First-principles data

compound & space group & case & measured & functional & remark & result \\
\hline
TiCu4ZnAl2 & P4/mmm & Ga substituting for Zn, 1 in 4 & - & DFT-r2SCAN & - & electronic density of states near the Fermi level (within about 0.4 eV) 0.376 states/eV per atom \\
BiSb2GaTe6 & P1, No. 1 & 2D slab, 1 layer & - & HSE12s & doubtful: this k-mesh is coarse for a metal & E_vac − E_CBM 4.50 eV \\
PtSnSe & Pca21 & - & - & DFT-r2SCAN & - & electron effective mass 0.17 mₑ \\
SrScCuTe3 & P2_1/m, No. 11 & - & - & DFT-r2SCAN & - & electron effective mass 0.55 mₑ \\
Sc2AgGa2 & P4/mbm & (100) surface, 6.7 Å film & - & DFT (LDA) & - & vacuum work function 3.76 eV \\
YTaN2O & Pmc21 & (110) surface, 12.5 Å film & - & HSEsol & - & ionization potential 6.56 eV \\
ordered Hf0.25Zr0.75N & P4/mmm, No. 123 & - & - & DFT-PBEsol & without LO-TO splitting & highest optical phonon frequency at Γ 529 cm^-1 \\
AuCd2GaO4 & Aem2, No. 39 & - & - & SevenNet-0 (machine-learned potential) & - & frequency of the highest optical mode at Γ in the computed cell 579.6 cm^-1 \\
Hf3TiP4 & P3m1 & (11-20) surface, 5.4 Å film & - & DFT-PBEsol & - & surface energy γ 1.97 J/m2 \\
TiNb15 & Pm-3m, No. 221 & V_Nb^0 (site 3 of 4), 32-atom cell & - & r2SCAN+SOC & - & electronic density of states near the Fermi level (within about 0.4 eV) 1.190 states/eV per atom \\
LaIr4B4 & P42/n & (001) surface, 5.9 Å film & - & DFT-PBEsol & - & vacuum work function 4.40 eV \\
LaY2Sc3O9 & P1, No. 1 & Ca_Y (site 1 of 2), 1 in 4 & - & PET-OMat-S+D3(BJ) (machine-learned potential) & - & substitution energy E_sub 3.05 eV \\
LiYbPb & P-6m2, No. 187 & - & - & DFT-PBEsol & - & electronic density of states near the Fermi level (within about 0.2 eV) 5.940 states/eV per atom \\
Sc3Cu4Si2 & P-62m, No. 189 & - & - & DFT-PBEsol & - & C33 184.6 GPa; C44 91.22 GPa; Poisson's ratio (Hill) 0.265; longitudinal sound velocity vl (polycrystalline) 6.233 km/s; isotropic aggregate VS 3.525 km/s; θD from elastic constants 472.6 K \\
ordered W0.4Mo0.6S2 & Cm, No. 8 & - & W0.4Mo0.6S2 (alloy, P63/mmc): optical gap = 1.83 eV (film, 5.2 nm, A exciton peak in optical transmission) & HSE06+D3(BJ) & - & calculated direct band gap 2.057 eV \\
Ti5TaN6 & C2/m, No. 12 & V_Ti^0 (site 2 of 3), 36-atom cell & - & BEEF-vdW & - & electronic density of states near the Fermi level (within about 0.4 eV) 0.405 states/eV per atom \\